First-principles data

Experiment gives unstrained EuS (rock-salt, Fm-3m) a saturation moment per atom of 3.44 μB. With TPSS, we obtain for rocksalt EuS [Fm-3m] (+0.8% [111] uniaxial strain) a magnetization M of 3.47 μB per atom.
With LDA (VWN), we obtain for NbAlO4 [Cmmm] a m_e* of 0.85 mₑ.
Experimentally, BiBaO3 (C2/m) has a volume of 16.42 Å³/atom (diffraction). Calculations on simple cubic BiBaO3 with SevenNet-l3i5 (machine-learned potential) yield a volume of 17.3 Å³/atom.
In experiments on GaTe0.5Se0.5 (alloy, monoclinic, C2/m), the band gap is 1.8 eV (nanostructure, photoluminescence). With HSE06, we obtain for Ga2TeSe [P-3m1] a calculated energy gap of 1.13 eV.
Calculations on a nanosheet of SnSSe with HSE06 yield a calculated energy gap of 1.69 eV.
Calculations on ordered Sn0.2Si0.8 [R-3m] with PBEsol yield a volume of 22.6 Å³/atom.
When InPt3 (Pm-3m) is measured, the volume is 15.86 Å³/atom (diffraction). With LDA, we obtain for Cu3Au-type InPt3 a volume of 15.5 Å³/atom.
With PBE, we obtain for Ga2CS [R3m] (-2% [0001] uniaxial strain) (remark: doubtful) an average high-frequency dielectric constant of 8.328 and a n_∞ (orientational average) of 2.886.
Calculations on a nanosheet of CdTeMoO6 (+1.5% in-plane biaxial strain) with HSE06@PBE yield an electron affinity (EA) of 4.03 eV.
Calculations on Fe3C2 [Pnma] with r2SCAN (remark: doubtful: it includes the strain energy of another functional's geometry) yield a formation enthalpy of 0.28 eV/atom.
Calculations on ordered Si0.5Sn0.25Ge0.25 [P-4m2] with PBEsol yield a bulk modulus of 69 GPa.
Experiment gives Zr0.5Ti0.5O2 (orthorhombic, Pbcn) a density of 5.15 g/cm³ (theoretical density from unit cell). With PBEsol, we obtain for ordered Zr0.5Ti0.5O2 [Pc] an a-axis length of 4.951 Å, a b-axis length of 4.956 Å, a lattice parameter c of 5.341 Å, a ρ of 5.180 g/cc, an average nearest-neighbour interatomic distance of 1.912 Å and a ∠(a, c) of the conventional cell of 96.43 degrees.
With PET-OMat-S+D3(BJ) (machine-learned potential), we obtain for hexagonal ZnTe [P6_3mc] (-3% [0001] uniaxial strain) an energy difference ΔE with respect to the unstrained lattice of 7.421 meV atom⁻¹ and a uniaxial stress (+ tensile, − compressive) of -2.800 GPa.
Calculations on Ga4P3F3 [C2] with PBE yield a formation enthalpy of -1.04 eV/atom.
Calculations on Ni3Co3FeMn [P-4m2] (at 3 GPa) with PBEsol yield a relative change in volume ΔV/V_0 of -1.494 %.
Calculations on famatinite Cu3SbS4 [I-42m] with r2SCAN+rVV10 (remark: doubtful) yield a D(E) averaged from about 0.2 eV below to about 0.2 eV above E_F of 0.134 states/eV per atom.